Simulation summary

MoVS₄ (space group P6̄m2), P-on-S substitution (next to 3 Mo), 1 out of 16; LDA; density of states within about 0.4 eV of the Fermi energy: 0.474 states/eV per atom; spin polarization around the Fermi energy: -9.66 %; total spin magnetic moment of the cell: 1.844 μ_B; largest single-site spin moment (m_max): 0.471 μ_B
ordered Zr₀.₅Ti₀.₅N(112̄0) slab (space group P6̄m2), film thickness 9.1 Å; r²SCAN; avg. NN distance r_NN: 2.088 Å; slab thickness d between the centres of the outermost atoms: 7.762 Å; minimum interatomic distance: 1.965 Å
MoFeAl (space group I4mm); MACE-MPA-0 (machine-learned potential); volume per atom: 13 Å3/atom
GaAl₅Sb₆ (space group Pm), neutral Sb vacancy (site 6 of 6), cell size N_atoms = 24; GGA-PBEsol; mean radial displacement of the defect's first coordination shell (positive outward): -0.256 Å; maximum host-atom displacement Δr_max: 0.832 Å
NiCuAl (space group P3m1); GGA-PBE; second-order elastic constant C13: 84.77 GPa; second-order elastic constant C33: 266.1 GPa; second-order elastic constant C44: 51.13 GPa; ν (Hill average): 0.327; longitudinal sound velocity v_l (polycrystalline): 5.545 km/s; polycrystalline transverse sound velocity: 2.811 km/s
WMn₂Sn(110) slab (space group Fm3̄m), film thickness 4.3 Å; GGA-PBE (remark: doubtful); avg. NN distance r_NN: 2.455 Å; slab thickness d between the centres of the outermost atoms: 3.049 Å; minimum interatomic distance: 2.357 Å
RuCuAl4 (space group R-3m), neutral Cu-on-Ru antisite, 24-atom cell; GGA-PBE; density of states within about 0.4 eV of the Fermi energy: 0.401 states/eV per atom
Ca₂ZnN₂(100) slab (space group I4/mmm), film thickness 8.9 Å; PET-OMat-S (machine-learned potential); specific surface energy: 1.2 J m-2
α-PbF2 (space group Pnma), (010) surface, 5.8 Å film; GGA-PBEsol; computed lowest direct band-gap energy E_dir: 4.366 eV; vs experiment: bulk PbF2 (cubic, Fm-3m): band gap 5.0 eV
ordered Mg₀.₂Zn₀.₈Te(112̄0) slab (space group R3m), film thickness 6.6 Å; RPBE; electron affinity χ: 3.2 eV
Zr₂CN (space group P4/mmm); r²SCAN+D3(BJ)-ATM; bulk elastic modulus: 253 GPa
MgIn₅(101̄0) slab (space group P6̄2m), film thickness 10.1 Å; r²SCAN; density of states within about 0.2 eV of the Fermi energy: 0.422 states/eV per atom
fluorite-type CoSi₂(110) slab (space group Fm3̄m), film thickness 5.6 Å; SevenNet-l3i5 (machine-learned potential); specific surface energy: 1.7 J m-2
Ti₂CN(110) slab (space group P4/mmm), film thickness 10.6 Å; GGA-PBEsol; avg. NN distance r_NN: 2.058 Å; slab thickness d between the centres of the outermost atoms: 8.616 Å; minimum interatomic distance: 1.980 Å
ZrTa₂C₃ (space group P3̄m1); LDA; density of states within about 0.4 eV of the Fermi energy: 0.291 states/eV per atom
In₂BAs₃(112̄0) slab (space group P3m1), film thickness 6.0 Å; GGA-PBEsol; avg. NN distance r_NN: 2.304 Å; slab thickness d between the centres of the outermost atoms: 4.983 Å; minimum interatomic distance: 1.770 Å
MoSeTe (space group P21/m); PBE+D3(BJ); density of states within about 0.4 eV of the Fermi energy: 0.350 states/eV per atom
InAl₂BP₄(112̄0) slab (space group P3m1), film thickness 9.4 Å; LDA; electron affinity χ: 4.2 eV
rammelsbergite (NiAs₂), (100) face, film thickness 4.7 Å; r²SCAN; density of states within about 0.2 eV of the Fermi energy: 0.574 states/eV per atom
W4CrN5 (space group Amm2); GGA-PBEsol; cell parameter a: 2.819 Å; b: 2.822 Å; c-axis lattice parameter: 24.31 Å
Mo₃SeS₅, freestanding sheet; PET-OMat-S (machine-learned potential) (remark: doubtful: the cell and its end members may not have kept one structure); enthalpy of mixing from the two-dimensional end members MoS₂ and MoSe₂ of the same structure type: -0.064 meV per atom
Ga₂B₂N₂SbAs (space group Pm); LDA (remark: doubtful: it includes the strain energy of another functional's geometry); formation energy referenced to the Pmn21 phases of GaBNAs and GaBNSb: 24.98 meV per atom
B20 MnGe; GGA-PBEsol (remark: doubtful); density of states within about 0.2 eV of the Fermi energy: 0.715 states/eV per atom
Nb(110) slab, film thickness 9.4 Å; GGA-PBE; specific surface energy: 2.1 J m-2; vs experiment: Nb (Im-3m): mean surface energy 2.1 J/m² (high temperature, near melting point)
ordered PtPdGe₀.₅Si₁.₅ (space group Pm), Bi-on-Si substitution (site 3 of 3), -1.6% biaxial strain in the (001) plane (indexed on the ordered cell), 8.33% Bi doping; GGA-PBEsol; cell parameter a: 5.511 Å; b: 3.520 Å; c-axis lattice parameter: 6.320 Å; average distance from the impurity site to the 8 nearest atoms: 2.830 Å; relative change in mean atomic volume: 3.248 %
HgTe (space group F4̄3m); PET-MAD-S 1.6 (machine-learned potential); volume per atom: 36 Å3/atom; vs experiment: volume 33.50 Å³/atom (diffraction)
Zn₅CdS₆ (space group P31m); PET-OMat-S (machine-learned potential); E_form: -0.8 eV atom⁻¹
B1 ZnO, Li-on-Zn substitution, 1 out of 16; LAK (remark: doubtful: it includes the strain energy of another functional's geometry); substitutional energy: 0.1 eV
GeSi2C2Sn (space group Cm), (010) surface, 5.1 Å film; GGA-PBEsol; density of states within about 0.2 eV of the Fermi energy: 0.404 states/eV per atom
Sb₂Te₃ (space group R3̄m); LDA (remark: doubtful: it includes the strain energy of another functional's geometry); E_form: -0.1 eV atom⁻¹; vs experiment: formation enthalpy -56.5 kJ/mol (rhombohedral, 298 K)
ordered Sn₀.₂₅Si₀.₇₅(112̄0) slab (space group R3m), H-terminated 6.0 Å slab; HSE06@PBE; computed band gap: 2.1 eV
SnPbS₂(110) slab (space group P4/mmm), film thickness 5.8 Å; GGA-PBE; electron affinity χ: 2.8 eV